r²SCAN predicts that titanium(IV) oxide (P6₂22, hexagonal) has a volume per atom of 19.8 Å³ per atom. Experiment gives TiO2 (P42/mnm) a volume of 10.39 Å³/atom (300 K, diffraction). PBE+D3(BJ) gives niobium(IV) sulfide (P6₃/mmc, hexagonal) a volume per atom of 18.1 Å³ per atom. EAM (force field) gives TiTa₆ (R3̄, rhombohedral) a volume per atom of 18.0 Å³ per atom. PET-OMat-S (machine-learned potential) predicts that Al₆As₂PSb₃ (Pmm2, orthorhombic) has a volume per atom of 26.2 Å³ per atom.